Calculated properties

Experiment gives CoSi (P213) a bulk modulus of 207 GPa. B20 CoSi [P213] was studied in PBE0, where its B0 equals 211 GPa.